Calculated properties

Formula, Symmetry, Case, Theory, Remark, Result, expt.
ordered Sn0.75Ge0.25O2, "C2/m, monoclinic", -1.5% biaxial strain in the (001) plane, revTPSS, -, computed band gap 1.3 eV, -
HfVO4, "P21/c, monoclinic", -, PBE, doubtful: it includes the strain energy of another functional's geometry, energy of formation -2.8 eV per atom, -
Al2PAs, Pmn21, -, MACE-MPA-0 (machine-learned potential), -, energy of formation -0.6 eV per atom, -
ordered Ge0.875Si0.125, "P3m1, trigonal", +3% biaxial strain in the (0001) plane, PET-MAD-S 1.6 (machine-learned potential), without LO-TO splitting, top optical phonon 381 cm⁻¹, -
ordered GaTe0.5Se0.25S0.25, -, 2D slab, HSE06, "doubtful: differences from other cells or methods may come from unequal k-meshes, smearings or other settings", computed band gap 2.4 eV, -
ordered InSe0.75S0.25, "P-6m2, hexagonal", -, PBEsol+D3, -, hole mass (harmonic mean over directions) 0.147 m_e, -
KGeAsCl2, "P-6m2, hexagonal", at 3 GPa, LAK, -, volume 27 Å³ per atom, -
MoAg, "Cmmm, orthorhombic", "+2% uniaxial strain along [001], other dimensions held", LDA, -, "density of states within about 0.2 eV of the Fermi level 0.738 states/eV per atom; energy relative to the unstrained cell 5.601 meV/atom; uniaxial stress, positive in tension 5.591 GPa", -
PbSi4CGe4, "R3m, rhombohedral", -, MACE-MPA-0 (machine-learned potential), -, elastic constant C11 71.61 GPa; elastic constant C12 17.54 GPa; elastic constant C13 -81.29 GPa; elastic constant C33 -546.6 GPa; elastic constant C44 -7.57 GPa, -
6H-SiC, -, -2% biaxial strain in the (0001) plane, MACE-MPA-0 (machine-learned potential), -, volume 10 Å³ per atom, "unstrained SiC (6-layer polytype, P63mc): volume 10.36 Å³/atom (diffraction)"
ordered Ba0.5Sr0.5HfO3, "Fm-3m, cubic", -, LDA, -, lowest optical phonon at the zone centre (negative if imaginary) -140.5 cm⁻¹, -
PbMoCSn, "Pmm2, orthorhombic", -, PBEsol, -, density of states within about 0.2 eV of the Fermi level 0.590 states/eV per atom; mean Fermi velocity 3.810 10⁵ m/s, -
GaAl5P6, "P3m1, trigonal", -, GFN1-xTB (tight binding), -, volume 22 Å³ per atom, -
ordered In0.5Al0.5As0.5Sb0.5, "Pmm2, orthorhombic", on the lattice of GaAlAsSb, PET-OMat-S (machine-learned potential), without LO-TO splitting, top optical phonon 348 cm⁻¹, -
ordered SnMoS3.5Se0.5, "P3m1, trigonal", -, rev-vdW-DF2, -, volume 21 Å³ per atom, -
K2BiAsSnS6, "P3, trigonal", +3% biaxial strain in the (0001) plane, PBE+SOC, -, computed smallest direct gap 1.246 eV, -
GeSc2Se2Te2, -, 2D slab, rVV10, -, mean distance to the nearest neighbour 2.764 Å; height between the outermost atoms 10.94 Å; lattice constant a 4.013 Å; mean distance from the Sc site to its 6 nearest neighbours 2.894 Å, -
orthorhombic Ca2Si, "Pnma, orthorhombic", -1% uniaxial strain along [010], SevenNet-0+D3(BJ) (machine-learned potential), -, lowest optical phonon at the zone centre (negative if imaginary) 79.86 cm⁻¹, -
ordered Zn0.25Cd0.75O, "P-43m, cubic", -, PET-OMat-S+D3(BJ) (machine-learned potential), -, volume 15 Å³ per atom, -
TlKPb2I6, "P4/mmm, tetragonal", -, HSE06, -, computed band gap 2.0 eV, -
ZnSiPAs, "R3m, rhombohedral", -, PBE, -, volume 21 Å³ per atom, -
LiYPCl, "R3m, rhombohedral", +0.75% biaxial strain in the (0001) plane, r²SCAN+rVV10, -, volume 22 Å³ per atom, -
MgZnHf2O6, R3, -, PBEsol, without LO-TO splitting, top optical phonon 663 cm⁻¹, -
MgCdW2O8, P2, -, PBE, -, density 7.161 g/cm³; mean distance to the nearest neighbour 1.911 Å; lattice constant a 4.906 Å; lattice constant b 5.892 Å; lattice constant c 5.073 Å; β of the conventional cell 91.15 °, -